## GaAl2P3 (Cmc21), Cmc21 order with 44% unlike pairs
DFT-PBE results
formation enthalpy: -0.55 eV/atom

## B20 NiSi (P213, #198)
DFT-PBE results
remark: doubtful: it includes the strain energy of another functional's geometry
formation enthalpy: -0.38 eV/atom
measured: NiSi (Pnma): formation enthalpy = -86.3 kJ/mol

## RbCuO (I4/mmm, #139), initially I-4m2
DFT-PBE results
remark: doubtful: it includes the strain energy of another functional's geometry
formation enthalpy: -0.96 eV/atom

## ThSi (Pm-3m)
DFT-r2SCAN results
formation enthalpy: -0.38 eV/atom
measured: ThSi (Pnma): formation enthalpy = -126 kJ/mol, or -0.653 eV/atom (298 K)

## CrB-type CaSi (Cmcm)
revPBE results
remark: doubtful: it includes the strain energy of another functional's geometry
formation enthalpy: -0.52 eV/atom
measured: formation enthalpy = -99.21 kJ/mol (powder, 298 K, Knudsen effusion mass spectrometry and microbalance)

## KLa2TaO6 (P4mm, #99)
MACE-MPA-0 (machine-learned potential) results
formation enthalpy: -3.11 eV/atom

## NiAs-type TiTe (P63/mmc, #194)
SevenNet-0 (machine-learned potential) results
formation enthalpy: -0.67 eV/atom

## TaWCN (Cm)
SCAN results
remark: doubtful: it includes the strain energy of another functional's geometry
formation enthalpy: -0.62 eV/atom

## InTaCl8 (P2, #3)
LAK results
remark: doubtful: it includes the strain energy of another functional's geometry
formation enthalpy: -1.56 eV/atom

## CrTi3ZrN5 (I4mm, #107)
DFT-r2SCAN results
remark: doubtful: it includes the strain energy of another functional's geometry
formation enthalpy: -1.66 eV/atom

## TlBiTe2 (R-3m, #166)
TPSS results
remark: doubtful: it includes the strain energy of another functional's geometry
formation enthalpy: -0.31 eV/atom

## Ca2NbSnO6 (I4/m, #87)
DFT-r2SCAN results
formation enthalpy: -2.70 eV/atom

## FePt2Mn (Pmmm, #47)
DFT-PBEsol results
remark: not the ground state
formation enthalpy: -0.20 eV/atom

## BiPd (R-3m)
PW91 results
remark: doubtful: it includes the strain energy of another functional's geometry
formation enthalpy: -0.14 eV/atom

## InGaAlN3 (Cm)
DFT-PBE results
formation enthalpy: -0.48 eV/atom

## ZrTa2C3 (P-3m1, #164)
revPBE results
remark: doubtful: it includes the strain energy of another functional's geometry
formation enthalpy: -0.79 eV/atom

## SnIn (Fd-3m, #227)
vdW-DF2 results
formation enthalpy: 0.08 eV/atom

## willemite-II Si3N4
DFT-PBE results
formation enthalpy: -0.91 eV/atom
measured: Si3N4 (phase not stated): formation enthalpy = -787.8 kJ/mol (298.15 K)

## InH2Cl (P6/mmm, #191)
DFT-PBEsol results
formation enthalpy: -0.07 eV/atom

## ZrSiO4 (F-43m)
DFT-PBE results
formation enthalpy: -2.99 eV/atom
measured: ZrSiO4 (zircon, I41/amd): formation enthalpy = -2033.4 kJ/mol, or -3.5125 eV/atom (298 K)

## Sn2GeTe3 (P-3m1)
DFT-PBEsol results
remark: doubtful: it includes the strain energy of another functional's geometry
formation enthalpy: -0.21 eV/atom

## IrMnCoSi (F-43m)
MACE-MPA-0 (machine-learned potential) results
formation enthalpy: -0.43 eV/atom

## AuAgPdSn (P3m1)
DFT-PBE results
formation enthalpy: 0.10 eV/atom

## InGa2Sb3 (Imm2, #44)
revPBE+D3(BJ) results
remark: doubtful: it includes the strain energy of another functional's geometry
formation enthalpy: -0.05 eV/atom

## Sr2SnRuO6 (I4/m, #87)
DFT-PBEsol results
formation enthalpy: -2.07 eV/atom

## InGaAsSb (R3m, #160)
DFT-r2SCAN results
remark: doubtful: it includes the strain energy of another functional's geometry
formation enthalpy: -0.23 eV/atom

## NiPt3Si4 (Pm)
vdW-DF-C09 results
remark: doubtful: it includes the strain energy of another functional's geometry
formation enthalpy: -0.61 eV/atom

## C5Si11 (Pm, #6)
PET-MAD-S 1.6 (machine-learned potential) results
formation enthalpy: 0.52 eV/atom

## Pb2TiSiO6 (Fm-3m, #225)
DFT-r2SCAN results
remark: doubtful: it includes the strain energy of another functional's geometry
formation enthalpy: -2.39 eV/atom

## BaFe2Te3 (Cmcm)
PET-OMat-S (machine-learned potential) results
formation enthalpy: -0.50 eV/atom

## NbZrSi2O8 (I-4m2, #119)
rSCAN results
remark: doubtful: it includes the strain energy of another functional's geometry
formation enthalpy: -3.06 eV/atom

## CaTiO3 (R3m)
DFT-PBEsol results
formation enthalpy: -3.22 eV/atom
measured: CaTiO3 (perovskite, Pnma): formation enthalpy = -1660.8 kJ/mol (298 K)